First-principles data

formula  space group  functional  r2SCAN volume at 300 K including vibrational effects [Å³ per atom]  experiment
Au₂RhIn  P4/mmm, tetragonal  r2SCAN, at 300 K with vibrations  17.25  -
B2 FeRh  Pm-3m  r2SCAN, at 300 K with vibrations  13.52  volume = 13.41 Å³/atom (diffraction)
ScAl₃N₄  Cm, monoclinic  r2SCAN, at 300 K with vibrations  11.44  -
Sr₂RuH₆  Fm3̄m, cubic  r2SCAN, at 300 K with vibrations  12.59  volume = 12.19 Å³/atom (diffraction)